{"compound": "cubic perovskite MoBaO₃", "system": "under biaxial strain of +2% in the (110) plane", "method": "TPSS", "calculated band gap [eV]": 0.00}
{"compound": "SiGe", "space_group": "Cm", "method": "GW (G₀W₀@PBE)", "calculated smallest direct gap [eV]": 1.467}
{"compound": "K₅NCl₂", "space_group": "P4/mmm", "method": "PBE", "volume [Å³/atom]": 32.5}
{"compound": "Si₅CGe₄", "space_group": "R3m", "system": "uniaxially strained by +3% along [1-100]", "method": "r2SCAN", "calculated band gap [eV]": 0.00}
{"compound": "wurtzite GaAs", "space_group": "P63mc", "method": "PBEsol", "bulk modulus [GPa]": 68, "experiment": "GaAs (F-43m): bulk modulus = 75.5 GPa"}
{"compound": "ordered Hf₀.₂₅Ti₀.₇₅O₂", "space_group": "C2/m", "method": "HSE03", "calculated band gap [eV]": 3.18}
{"compound": "In₂Cu₂AgNi", "space_group": "P-6m2", "method": "PBE", "lattice constant a [Å]": 4.542, "lattice constant c [Å]": 5.504, "density [g/cm³]": 8.838, "mean distance to the nearest neighbour [Å]": 2.616}
{"compound": "2H-molybdenum ditelluride", "space_group": "P6₃/mmc", "system": "under biaxial strain of +1% in the (0001) plane", "method": "LDA", "volume [Å³/atom]": 25.1, "experiment": "unstrained MoTe2 (P63/mmc): volume = 24.96 Å³/atom (diffraction)"}
{"compound": "BiAsSeTe2", "space_group": "R3m", "method": "r²SCAN+D3(BJ)", "energy of formation [eV/atom]": -0.17}
{"compound": "ScAlO3", "space_group": "R32", "method": "SevenNet-l3i5 (machine-learned potential)", "shear modulus (Hill average) [GPa]": 95.69, "Young's modulus (Hill average) [GPa]": 246.9, "elastic constant C11 [GPa]": 351.9, "elastic constant C12 [GPa]": 154.0, "elastic constant C13 [GPa]": 117.2, "elastic constant C33 [GPa]": 295.7, "experiment": "ScAlO3 (perovskite, Pnma): shear modulus = 140 GPa (isotropic aggregate value)"}
{"compound": "HfZrCN", "space_group": "P-6m2", "system": "-3% biaxial strain in the (0001) plane", "method": "PBE", "strain normal to the (0001) plane [%]": 1.241}
{"compound": "ordered Cs₀.₅Rb₀.₅PbI₃", "space_group": "P4/mmm", "method": "HSE06@PBE", "calculated smallest direct gap [eV]": 1.606}